Computed values

According to DFT-PBEsol, tetragonal Cu₂ScInO₂Te₂ (#99) (pressurized to 15 GPa) has a mean atomic volume of 14.9 Å3/atom.

At the DFT-PBEsol level, hexagonal PdZn₄Sr (#187) shows a mean atomic volume of 17.9 Å3/atom.

At the DFT-HSE06 level, cubic ScMg₂ (#227) shows a mean atomic volume of 23.4 Å3/atom.

At the PET-OMat-S (machine-learned potential) level, Sc6As2PSe3 (C2/m) shows a mean atomic volume of 20.2 Å3/atom.

According to SCAN, tetragonal Pd₃V₂Nb (#123) has a mean atomic volume of 14.4 Å3/atom.

At the DFT-PBEsol level, tetragonal PdTa₅ (#123) shows a mean atomic volume of 17.2 Å3/atom.

At the DFT-PBEsol level, orthorhombic palladium diantimonide (#58) shows a mean atomic volume of 23.4 Å3/atom. In the lab, PdSb2 (Pa-3) shows a volume of 22.45 Å³/atom (diffraction).

According to DFT-HSE06, CuAuZnGeTe4 (I-4) has a mean atomic volume of 28.8 Å3/atom.

According to DFT-r2SCAN, trigonal Be₅CdS₄Te₂ (#156) has a mean atomic volume of 18.8 Å3/atom.

According to DFT-PBEsol, cubic W₂Ti (#227) has a mean atomic volume of 16.9 Å3/atom.

At the GAM level, Cd2SiTe4 (I-42m) shows a mean atomic volume of 37.9 Å3/atom.

At the PET-OMAD-S (machine-learned potential) level, trigonal Al₅ScN₆ (#156) (biaxial ε_∥ = +1.5%, (0001) plane) shows a mean atomic volume of 11.3 Å3/atom.

At the DFT-PBEsol level, tetragonal CdNaPSe₄ (#82) shows a mean atomic volume of 29.8 Å3/atom.

At the PET-MAD-S 1.6 (machine-learned potential) level, Y3LiAl3Ge2 (P-62m) shows a mean atomic volume of 20.1 Å3/atom.

According to DFT-HSE06, A15 vanadium-gallium (biaxial ε_∥ = -1.5%, (001) plane) has a mean atomic volume of 13.4 Å3/atom.

At the EAM (force field) level, γ-TiAl (P4/mmm) shows a mean atomic volume of 16.7 Å3/atom.